Pt$_6$CuSb in No. 225 by DFT-PBEsol (remark: without LO-TO splitting) → highest zone-center phonon 200 cm⁻¹
chalcopyrite ZnGeAs$_2$, uniaxially strained by -1% along [100] by SevenNet-0 (machine-learned potential) (remark: without LO-TO splitting) → highest zone-center phonon 227 cm⁻¹; vs experimental value: unstrained ZnGeAs2 (I-42d): highest zone-centre phonon = 276 cm⁻¹ (room-temperature micro-Raman)
palmierite-type Sr$_3$V$_2$O$_8$ by DFT-PBEsol (remark: without LO-TO splitting) → highest zone-center phonon 889 cm⁻¹
CsRb$_2$MgI$_5$ in No. 71 by DFT-PBEsol (remark: without LO-TO splitting) → highest zone-center phonon 216 cm⁻¹